Task: estimate the GGA-PBE result for Ge substituting for Ga in InGa2P3 (I-4m2) (1 in 10) (remark: doubtful: it includes the strain energy of another functional's geometry).
Answer: ΔE_sub 1.57 eV

Q: What does r²SCAN give for the Pb3Se2Te(001) surface (Immm) (thickness t = 19.8 Å)?
A: The electron affinity χ is 4.01 eV.

Task: estimate the PBE+D3(BJ) result for an atomically thin sheet of InGaSSe (P3m1) (1-layer slab).
Answer: cleaving energy 0.30 J/m2

Q: What does r2SCAN+D3(BJ) give for an atomically thin sheet of ordered Hf0.8Zr0.2Se2 (C2/m) (1-layer slab)?
A: The ΔEf is -1.48 eV/atom.

Task: estimate the GGA-PBE result for the wurtzite-derived magnesium germanium nitride(100) surface (thickness t = 13.7 Å).
Answer: E_vac − E_VBM 4.82 eV

Task: estimate the GGA-PBE result for an oxygen dopant on a nitrogen site (O(N)) (next to 1 Ge and 3 Si) in GeSi2N4 (Imma) (1 in every 16 substituted).
Answer: ΔE_sub -0.85 eV

Task: estimate the GGA-PBEsol result for a (11-20) slab of yttrium diboride (YB2) (approximately 10 Å thick).
Answer: vacuum work function 3.04 eV

Q: What does LDA give for a nitrogen dopant on an oxygen site (N(O)) in α-quartz silicon dioxide (N doping level: 16.7%)?
A: The theoretical maximum bandgap in the neighbourhood of the Fermi energy is 4.248 eV and the theoretical ε(lowest unoccupied) − ε(highest occupied) is 0.210 eV.
As measured, SiO2 (P3221) has an optical gap of 8.5 eV (the onset of absorption, not the exciton's peak, at 80 K, by optical absorption, on a single crystal).

Task: estimate the GGA-PBEsol result for the (11-20) face of nickeline (nickel arsenide) (thickness t = 3.6 Å).
Answer: ⟨dNN⟩ 2.307 angstrom, film thickness t from the outermost nuclear positions 2.323 angstrom and min. internuclear distance 2.307 angstrom

Q: What does GGA-PBEsol give for the TiPtSi2(100) surface (Pmn2_1) (thickness t = 8.1 Å) (remark: doubtful: it includes the strain energy of another functional's geometry)?
A: The surface energy γ is 1.33 J/m2.

Task: estimate the LDA result for a sheet of ZrSn2S6 (C2/m) (1 layer).
Answer: theoretical minimum direct band gap 1.146 eV

Task: estimate the GGA-PBEsol result for Ni3Sn2Sb2 (C2/m).
Answer: ΔEf -0.26 eV/atom

Q: What does GGA-PBEsol give for the (11-20) surface of CdZnSeTe (R3m) (6.5 Å film)?
A: The theoretical minimum direct band gap is 1.541 eV.

Task: estimate the MACE-MPA-0 (machine-learned potential) result for ordered W0.25Mo0.75 (R-3m).
Answer: volume 15.8 Å³/atom

Task: estimate the MEAM (force field) result for the PtCu3(010) surface (C2/m) (thickness t = 4.1 Å).
Answer: surface energy γ 1.65 J/m2

Task: estimate the GGA-PBE result for L12 yttrium trialuminide.
Answer: unit cell dimension a 4.262 angstrom, D_calc 3.644 g/cm^3, ⟨dNN⟩ 3.014 angstrom and mean Al–neighbor distance (12 nearest neighbors) 3.014 angstrom
In the lab, YAl3 (hexagonal, high-temperature) shows a density of 3.6 g/cm³.

Task: estimate the r²SCAN result for the Ni2Cu5(100) surface (C2/m) (thickness t = 4.1 Å).
Answer: density of states N(E) averaged over approximately EF ± 0.2 eV 0.791 states/eV per atom

Q: What does r2SCAN+rVV10 give for Hf2TaS2Se4 (Cm)?
A: The density of states N(E) averaged over approximately EF ± 0.2 eV is 0.293 states/eV per atom.

Q: What does LDA give for the (100) surface of Pb6S3Se2Te (C2/m) (19.2 Å film)?
A: The electron affinity χ is 4.45 eV.

Task: estimate the GGA-PBE result for Ge substituting for Sb in In3As2Sb (P3m1) (1 in 4) (remark: doubtful: it includes the strain energy of another functional's geometry).
Answer: ΔE_sub 0.59 eV

Task: estimate the TASK result for ordered Cd0.2Zn0.8Te (Cm).
Answer: theoretical E_gap 2.31 eV

Q: What does LDA give for the zinc-blende aluminium phosphide(110) surface (F-43m) (thickness t = 9.6 Å)?
A: The surface energy γ is 1.09 J/m2.

Q: What does r²SCAN give for a neutral silicon vacancy (V(Si)) (site 1 of 3) in ordered Ge1.5Si1.5C (P3m1) (32 atoms per supercell, pure elements as reference)?
A: The formation enthalpy is 2.35 eV.

Task: estimate the r2SCAN+D3(BJ) result for a sheet of WMoVS6 (Cm) (1 layer).
Answer: ΔEf -0.94 eV/atom